Calculated properties

Crystal, Symmetry, Case, experiment, Functional, Result
Ca₃Mn₂Si₃O₁₂, #88, -, -, r²SCAN+U, magnetic moment per atom 0.00 Bohr magnetons per atom
Zr3Al, Pm-3m, -, "band gap 0 eV (a metal, no gap)", DFT (PBE), calculated energy band gap 0.00 eV
TaMnCo₄Al₂, #166, -, -, r2SCAN meta-GGA, calculated energy band gap 0.00 eV
Ta₂CoRu, #225, -, -, r2SCAN meta-GGA, largest atom-resolved magnetic moment 1.68 Bohr magnetons; J_s 0.43 T; abs(P(E_F)) 51 %; energy by which FM order is favored over the best competing order 28 meV per magnetic atom
AuCd2, Fm-3m, -, -, r2SCAN meta-GGA, mean atomic volume 22.9 Å^3/atom
LiEu₂GaSn₂, #156, -, -, r²SCAN+rVV10, modulus of rigidity (G) 30 GPa; Young's modulus 73 GPa
ordered W₀.₅Mo₀.₅Pt, #123, -, -, r2SCAN meta-GGA, calculated energy band gap 0.00 eV
3R-Ta₂CS₂, -, -, -, r²SCAN+D3, mass density 9.27 g/cm³; energy above the convex hull of competing phases 44 meV atom⁻¹; N(E_F) 0.13 per eV per atom
Th(SO₄)(SeO₄), #119, -, -, r2SCAN meta-GGA, mean atomic volume 14.6 Å^3/atom
LiCoMoCl₆, #150, -, -, r²SCAN+U+rVV10, magnetic moment per atom 0.00 Bohr magnetons per atom
U₂O₂Se, #164, -, -, HSE06 hybrid DFT, magnetic moment per atom 0.00 Bohr magnetons per atom
HfNb₂Br₆, #1, ISPIN = 1, -, r²SCAN+D4, mass density 5.87 g/cm³
Mg₇Ag, #187, -, -, r2SCAN meta-GGA, formation energy -0.04 eV atom⁻¹
MgZrCu2, P4/mmm, no spin, -, r2SCAN meta-GGA, formation energy -0.06 eV atom⁻¹
Cu₂HfTe₃, #12, -, -, HSE06 hybrid DFT, calculated minimum direct energy gap 0.79 eV
CaCdSi₂O₄(OH)₄, #1, -, -, r²SCAN+rVV10, formation energy -2.17 eV atom⁻¹
TiVMo, I4mm, -, -, DFT (PBE), mass density 7.04 g/cm³; energy above the convex hull of competing phases 11 meV atom⁻¹; cohesive energy 5.72 eV atom⁻¹; N(E_F) 1.55 per eV per atom
CoScTe, P63mc, -, -, r2SCAN meta-GGA, mass density 7.22 g/cm³; energy above the convex hull of competing phases 299 meV atom⁻¹; cohesive energy 4.30 eV atom⁻¹
SrBCF, #64, -, -, r2SCAN meta-GGA, incompressibility 115 GPa
RbAuTe, #63, -, RbAuTe (P63/mmc): volume 32.81 Å³/atom (diffraction), DFT (PBE), mean atomic volume 41.5 Å^3/atom
CuMnF₄, #26, -, -, r²SCAN+U, mass density 4.05 g/cm³; energy above the convex hull of competing phases 92 meV atom⁻¹; N(E_F) 0.27 per eV per atom
TlAlO2, Fd-3m, -, -, AFQMC on cohesion (against r²SCAN), cohesive energy correction ΔE_coh from AFQMC 0.03 eV atom⁻¹
Cs₂LaIO₆, #225, "gap: HSE06, wavelength: 589, thickness: 500", -, r²SCAN+rVV10, calculated Kane energy at the minimum direct band gap 0.00 eV
Cd₂Fe(CN)₆, #162, -, -, r2SCAN meta-GGA, mean atomic volume 14.5 Å^3/atom
half-Heusler NbIrSn, -, -, -, DFT (PBE), mean atomic volume 20.2 Å^3/atom
CdFe2S4, P-421m, -, -, r2SCAN meta-GGA, formation energy -0.51 eV atom⁻¹
PbLuAuSe₃, #36, -, -, rev-vdW-DF2, mass density 8.54 g/cm³; energy above the convex hull of competing phases 53 meV atom⁻¹
FeClF, #4, -, -, r²SCAN+U, formation energy -1.78 eV atom⁻¹
AlMo4S8, F-43m, -, volume 17.65 Å³/atom (diffraction), DFT (PBE), mean atomic volume 18.1 Å^3/atom
beta-Na₂S₂, -, -, -, r²SCAN+rVV10, magnetic moment per atom 0.00 Bohr magnetons per atom
Cs2NbOBr5, Cmcm, -, -, r2SCAN meta-GGA, calculated minimum direct energy gap 1.65 eV
AlSbO4, Cmmm, -, -, AFQMC on cohesion (with the RPA's size correction), cohesive energy from auxiliary-field quantum Monte Carlo 5.23 eV atom⁻¹; fraction of the cohesive energy due to electron correlation 42 %